{"formula": "Sr2MoRuO6", "sg": "I4/m", "xc": "DFT-PBEsol", "remark": "doubtful: it includes the strain energy of another functional's geometry", "ΔHf [eV per atom]": -2.30}
{"formula": "GeLaO5Y", "sg": "No. 7", "case": "neutral hydrogen interstitial (H_i), 32 atoms per supercell", "xc": "DFT-PBEsol", "net spin magnetization integrated over the cell [μB]": 1, "largest atomic spin magnetic moment [μB]": 0.118}
{"formula": "ordered Na0.75Li0.25S(11-20) surface", "sg": "No. 187", "case": "6.5 Å thin film", "xc": "vdW-DF", "remark": "doubtful: it includes the strain energy of another functional's geometry", "specific surface energy [J m⁻²]": 0.51}
{"formula": "AsGa3P2", "sg": "No. 9", "xc": "PBEsol+D3", "computed energy band gap [eV]": 1.43}
{"formula": "ZrSiS", "sg": "P4/nmm", "case": "Ti substituting for Zr, under -2.4% of biaxial strain in the (001) plane, 1 in 8", "xc": "DFT-HSE06", "computed energy gap between occupied and unoccupied states [eV]": 0.000}
{"formula": "Ga4Al2P5N", "sg": "C2", "xc": "DFT-PBEsol", "estimated Vickers hardness (empirical correlation) [GPa]": 8.307, "polycrystalline longitudinal elastic wave velocity vl [km s⁻¹]": 6.683, "transverse elastic wave velocity in the polycrystal [km s⁻¹]": 3.808, "ΘD (elastic) [K]": 478.1}
{"formula": "orthorhombic barium diiodide(001) surface", "sg": "No. 62", "case": "10.8 Å thin film", "xc": "DFT-PBE", "mean NN distance [Å]": 3.485, "slab thickness between the outermost nuclei [Å]": 10.81, "smallest interatomic separation [Å]": 3.484}
{"formula": "CoNi(001) surface", "sg": "No. 227", "case": "5.2 Å thin film", "xc": "DFT-PBEsol", "mean NN distance [Å]": 2.413, "slab thickness between the outermost nuclei [Å]": 3.381, "smallest interatomic separation [Å]": 2.407}
{"formula": "Nb2InC MAX phase", "sg": "P63/mmc", "case": "Cd substituting for In, 12.5% Cd", "xc": "DFT-r2SCAN", "near-Fermi-level density of states (DOS, window half-width ≈ 0.4 eV) [states/eV per atom]": 0.418}
{"formula": "hexagonal argentous oxide(11-20) surface", "sg": "No. 164", "case": "7.7 Å thin film", "xc": "DFT-r2SCAN", "near-Fermi-level density of states (DOS, window half-width ≈ 0.2 eV) [states/eV per atom]": 0.804}
{"formula": "Mg3ZnO4", "sg": "Pm-3m", "xc": "MACE-MPA-0 (machine-learned potential)", "energy of mixing ΔE_mix (reference states: MgO and ZnO, both in space group Fm-3m) [meV atom⁻¹]": -6.925}
{"formula": "B4Ir6LaTh", "sg": "No. 191", "xc": "DFT-r2SCAN", "near-Fermi-level density of states (DOS, window half-width ≈ 0.4 eV) [states/eV per atom]": 0.338, "highest Γ-point phonon frequency of the simulation cell [cm⁻¹]": 671.1}
{"formula": "C2CoN2S2", "sg": "No. 12", "xc": "rVV10", "lattice parameter a [Å]": 10.29, "b-axis lattice constant [Å]": 3.650, "lattice parameter c [Å]": 5.943, "crystal density [g/cc]": 2.716, "mean NN distance [Å]": 1.410, "conventional unit-cell parameter β [degrees]": 106.3, "observed": "a = 10.612, b = 3.709, c = 6.14 Å (1.5 K, neutron powder diffraction, on the paper's own axes), density = 1.955 g/cm³"}
{"formula": "beta-Sn", "sg": "I41/amd", "case": "(110) surface, 4.2 Å film", "xc": "LDA (VWN)", "remark": "doubtful: it includes the strain energy of another functional's geometry", "specific surface energy [J m⁻²]": 0.62, "observed": "Sn (I41/amd): mean surface energy = 0.673 J/m² (at melting point, in vacuum, zero creep)"}
{"formula": "AsCuSiZr(100) surface", "sg": "No. 129", "case": "5.5 Å thin film", "xc": "DFT-r2SCAN", "near-Fermi-level density of states (DOS, window half-width ≈ 0.2 eV) [states/eV per atom]": 0.759}
{"formula": "Mg6SSe2Te3", "sg": "Cm", "xc": "GLLB-SC", "harmonic average of the effective mass of holes over crystal directions [m0]": 0.696}
{"formula": "Mg2ZnO3", "sg": "P2/m", "case": "Au substituting for Zn, 1 in 8", "xc": "DFT-HSE06", "remark": "doubtful", "computed largest gap near EF [eV]": 1.644}
{"formula": "CWZr", "sg": "No. 156", "case": "manganese-on-zirconium substitution (Mn_Zr), substituted fraction x = 1/9", "xc": "PET-OMat-S (machine-learned potential)", "substitution energy E_sub [eV]": 1.57}
{"formula": "Hf3CN2", "sg": "Immm", "case": "(001) surface, 4.8 Å film", "xc": "DFT-r2SCAN", "specific surface energy [J m⁻²]": 2.95}
{"formula": "rutile hafnium dioxide", "case": "carbon-on-oxygen substitution (C_O), substituted fraction x = 1/16", "xc": "WC", "net spin magnetization integrated over the cell [μB]": 2, "largest atomic spin magnetic moment [μB]": 1.418}
{"formula": "AlInO6Sn2", "sg": "No. 146", "case": "neutral interstitial indium (In_i), 40-atom cell, chemical potentials of the pure elements", "xc": "PET-OMat-S (machine-learned potential)", "ΔEf [eV]": 2.81}
{"formula": "GaInPSb", "sg": "No. 156", "case": "tin-on-gallium substitution (Sn_Ga) (next to 4 P), dopant: Sn, 12.5%", "xc": "DFT-PBE", "lattice parameter a [Å]": 4.330, "lattice parameter c [Å]": 14.13, "doped-site bond distance d_avg, averaged over the 4 nearest neighbours [Å]": 2.704, "change in average atomic volume [%]": 1.643}
{"formula": "O2PbSnSr6", "sg": "No. 225", "xc": "PBE+D3(BJ)", "highest Γ-point phonon frequency of the simulation cell [cm⁻¹]": 331.3, "energy of mixing ΔE_mix (reference states: Sr3PbO and Sr3SnO, both in space group Pm-3m) [meV atom⁻¹]": 0.267}
{"formula": "MoP3TaW", "sg": "No. 156", "case": "neutral hydrogen interstitial (H_i), 24 atoms per supercell", "xc": "WC", "near-Fermi-level density of states (DOS, window half-width ≈ 0.4 eV) [states/eV per atom]": 0.399}